Calculated properties

Calculations on tetragonal ordered Sn0.125Si0.375Ge0.5 (space group I-42m) with DFT (PBEsol) yield an atomic volume of 22.8 A^3/atom.
Calculations on cubic TiWCu4 (space group F-43m) with EAM (force field) yield an atomic volume of 13.2 A^3/atom.
When GaPO4 (P3121) is measured, the volume is 12.60 Å³/atom (173 K, diffraction). With DFT (PBE), we obtain for tetragonal GaPO4 (space group I-4) an atomic volume of 15.5 A^3/atom.
With DFT (PBEsol), we obtain for tetragonal Ca2ZrPbO6 (space group P4/mmm) an atomic volume of 14.2 A^3/atom.
With PET-OMat-S (machine-learned potential), we obtain for PtNi3GeSi3 (space group Pm) (at 3 GPa) an atomic volume of 13.1 A^3/atom.
When LiInW2O8 (C2/c) is measured, the volume is 11.47 Å³/atom (293 K, diffraction). Calculations on monoclinic LiInW2O8 (space group C2/c) with PET-OMat-S (machine-learned potential) yield an atomic volume of 12.1 A^3/atom.
Experiment gives BaGa2H2 (P-3m1) a volume of 17.40 Å³/atom (diffraction). With rev-vdW-DF2, we obtain for trigonal BaGa2H2 (space group P-3m1) an atomic volume of 17.3 A^3/atom.
Calculations on monoclinic ordered Ta0.5Nb0.5W (space group C2/m) (C2/m atomic arrangement with 44% mixed pairs) with PET-OMat-S (machine-learned potential) yield an atomic volume of 17.1 A^3/atom.
With DFT (PBEsol), we obtain for cubic Pb3HgVP4 (space group P-43m) (2 GPa) an atomic volume of 25.8 A^3/atom.
Calculations on cubic AgPdAl2 (space group Fm-3m) with DFT (PBE) yield an atomic volume of 15.4 A^3/atom.
With DFT (PBE), we obtain for rhombohedral KLiTa2O6 (space group R32) an atomic volume of 12.4 A^3/atom.
Calculations on orthorhombic TiGeO4 (space group Cmmm) with SevenNet-l3i5+D3(BJ) (machine-learned potential) yield an atomic volume of 10.0 A^3/atom.
Calculations on trigonal ZrTa3Nb4N8 (space group P3m1) ((0001) biaxial strain, ε = -1%) with PET-MAD-S 1.6 (machine-learned potential) yield an atomic volume of 10.6 A^3/atom.
Calculations on monoclinic ordered In0.5Ga0.5Sb (space group Cm) with DFT (PBEsol) yield an atomic volume of 31.5 A^3/atom.
Calculations on orthorhombic GePbCSn (space group Pmm2) (4.5 GPa) with DFT (PBEsol) yield an atomic volume of 21.8 A^3/atom.
With DFT (PBEsol), we obtain for Hf3AlC2 MAX phase an atomic volume of 15.0 A^3/atom.
Calculations on Y2CoGa8 (space group P4/mmm) (+1% uniaxial strain along [001]) with DFT (r2SCAN) yield an atomic volume of 17.8 A^3/atom.
Calculations on rhombohedral Al4PbSi (space group R3m) with DFT (PBEsol) yield an atomic volume of 20.5 A^3/atom.
In the lab, NaSbO3 (R-3) shows a volume of 12.92 Å³/atom (diffraction). Calculations on NaSbO3 (space group P4/mbm) with DFT (PBEsol) yield an atomic volume of 11.7 A^3/atom.
Calculations on tetragonal La2Mn2O3Se2 (space group I4/mmm) (spin polarisation off) with DFT (PBE) yield an atomic volume of 15.9 A^3/atom.
Calculations on tetragonal La2PtIn5Ga5 (space group I-4m2) with DFT (r2SCAN) yield an atomic volume of 23.6 A^3/atom.
As measured, SrZrO3 (Pnma) has a volume of 13.79 Å³/atom (diffraction). Calculations on SrZrO3 (space group R3m) with DFT (PBEsol) yield an atomic volume of 14.4 A^3/atom.
With MACE-MPA-0 (machine-learned potential), we obtain for hexagonal ordered W0.25Mo0.75N (space group P-6m2) ((0001) biaxial strain, ε = -1.5%) an atomic volume of 9.7 A^3/atom.
With RPBE, we obtain for V2Se8I (space group I422) (+0.75% uniaxial strain along [110]) an atomic volume of 29.2 A^3/atom.
With SCAN, we obtain for cubic Pt3Hg (space group Pm-3m) ((111) biaxial strain, ε = -0.8%) an atomic volume of 15.9 A^3/atom.
With MACE-MPA-0 (machine-learned potential), we obtain for Cu2AsCl (space group P3m1) an atomic volume of 17.7 A^3/atom.
With PET-OMat-S (machine-learned potential), we obtain for TiPtAl2 (space group Fm-3m) an atomic volume of 15.2 A^3/atom.
Calculations on Pb2CuB2O6 (space group R-3m) (at 12 GPa) with DFT (PBE) yield an atomic volume of 10.8 A^3/atom.
With rev-vdW-DF2, we obtain for trigonal ordered Si1.5Ge0.5C (space group P3m1) (4 GPa) an atomic volume of 13.3 A^3/atom.
Calculations on monoclinic Zn2GaAl3O8 (space group Cm) ((001) biaxial strain, ε = -1.5%) with DFT (PBE) yield an atomic volume of 10.2 A^3/atom.
When Zn2As2O7 (C2/c) is measured, the volume is 12.13 Å³/atom (240 K, diffraction). Calculations on Zn2As2O7 (space group C2/m) with DFT (PBE) yield an atomic volume of 12.5 A^3/atom.
When TiSi2 (Fddd) is measured, the volume is 14.14 Å³/atom (diffraction). With PET-OMat-S (machine-learned potential), we obtain for C54 TiSi2 (space group Fddd) an atomic volume of 14.1 A^3/atom.